With hybrid DFT (HSE06), we obtain for ordered In0.5Al0.5P0.75As0.25 [No. 160] (+1% [0001] uniaxial strain) a calculated electronic band gap of 1.6 eV. Calculations on wurtzite ZnTe (+1.8% shear, axes [1-100] and [11-20]) with DD-r²SCANH yield a calculated electronic band gap of 2.4 eV. Experimentally, ZnTe (P63mc) has a band gap of 2.3 eV (nanostructure, micro-photoluminescence of single nanowires at room temperature). With GLLB-SC, we obtain for cooperite (PtS) a calculated electronic band gap of 1.2 eV. In the lab, it shows an optical gap of 1.4 eV (at an unstated temperature, by diffuse reflectance). With DFT (r2SCAN), we obtain for TaV2Ru [F-43m] a calculated electronic band gap of 0.0 eV. Calculations on LaLu2F3At6 [No. 8] with HSE06+D3(BJ) yield a calculated electronic band gap of 3.0 eV. Calculations on Al4AsBi3 [P-43m] with hybrid DFT (HSE06) yield a calculated electronic band gap of 0.6 eV. Calculations on Cu2SnS2Se [No. 44] with rev-vdW-DF2 yield a calculated electronic band gap of 0.0 eV. Calculations on Rb2SrPb2Se4 [No. 12] with hybrid DFT (HSE06) yield a calculated electronic band gap of 1.6 eV. With DFT (PBEsol), we obtain for ordered MnAl0.75Ga0.25Ge [No. 107] a calculated electronic band gap of 0.0 eV. Calculations on ordered Mg0.75Zn0.25O [No. 65] (+2% biaxial strain in (001), no Poisson relaxation) with DFT (PBEsol) yield a calculated electronic band gap of 3.0 eV. With hybrid DFT (HSE06), we obtain for wurtzite-derived Mg2PN3 a calculated electronic band gap of 5.1 eV. In experiments on it, the band gap is 5.3 eV (powder, N K-edge X-ray emission and absorption spectroscopy). With hybrid DFT (HSE06), we obtain for Mg5TaO6 [No. 12] (remark: doubtful: a missing or small moment may come from starting with too little spin, or none) a calculated electronic band gap of 0.0 eV. Calculations on ordered In0.25Al0.75P0.5As0.5 [No. 35] with evGW@r²SCAN yield a calculated electronic band gap of 2.1 eV. Calculations on Fr4K2I5Br [C2/m] with hybrid DFT (HSE06) yield a calculated electronic band gap of 4.5 eV. With hybrid DFT (HSE06), we obtain for BaCo2Sn2 [I4/mmm] (on the lattice of BaIr2Sn2) a calculated electronic band gap of 0.0 eV. Calculations on Be3ZnSe4 [No. 215] (pressure: 4 GPa) with DD-r²SCANH yield a calculated electronic band gap of 3.9 eV. Calculations on SrNiSeO6 [No. 149] with hybrid DFT (HSE06) yield a calculated electronic band gap of 3.2 eV. Calculations on YPdSn [No. 189] with PBEsol+U+SOC yield a calculated electronic band gap of 0.0 eV. Calculations on TiMoPtAl3 [No. 38] with HSEsol yield a calculated electronic band gap of 0.0 eV. With r²SCAN+rVV10, we obtain for CaTlSCl [No. 160] a calculated electronic band gap of 2.8 eV. With HSE12, we obtain for KNaCdTe2 [No. 119] (cell parameters taken from KNaHgTe2) a calculated electronic band gap of 2.0 eV. Calculations on ordered AlAs0.2Sb0.8 [No. 44] with DFT (r2SCAN) yield a calculated electronic band gap of 1.3 eV. With hybrid DFT (HSE06), we obtain for Ba4P2O [No. 64] (+1% biaxial strain in (001), no Poisson relaxation) a calculated electronic band gap of 1.6 eV. Calculations on Ti3RhAl3Sn2 [No. 189] with r²SCAN+D3(BJ) yield a calculated electronic band gap of 0.0 eV. Calculations on Ti2CuAl5 [No. 65] with rev-vdW-DF2 yield a calculated electronic band gap of 0.0 eV. Calculations on AlTaO4 [Cmmm] with RS-DDH yield a calculated electronic band gap of 4.1 eV. Calculations on Nb4CSb2P [No. 164] with LAK yield a calculated electronic band gap of 0.0 eV. With HISS, we obtain for ordered In0.75Al0.25P [No. 160] (cell parameters taken from In3AlAs4) a calculated electronic band gap of 1.7 eV. In experiments on In0.75Al0.25P (alloy, P63mc), the band gap is 2.05 eV (nanostructure, 300 K, cathodoluminescence). Calculations on ScWO4 [No. 65] with hybrid DFT (HSE06) (remark: doubtful: the cells may be in different spin or electronic states, so their differences needn't come from the stated change) yield a calculated electronic band gap of 0.0 eV. Calculations on PbCd5S6 [No. 146] (cell parameters taken from PbCd5Se6) with DFT (r2SCAN) yield a calculated electronic band gap of 1.2 eV. Calculations on CrSi2 [No. 70] (+3% biaxial strain in (001), no Poisson relaxation) with revM06 yield a calculated electronic band gap of 2.0 eV. In experiments on unstrained CrSi2 (C40 hexagonal, P6222), the band gap is 0.35 eV (indirect). Calculations on Na3Ir3SeS5 [No. 8] with hybrid DFT (HSE06) yield a calculated electronic band gap of 2.1 eV.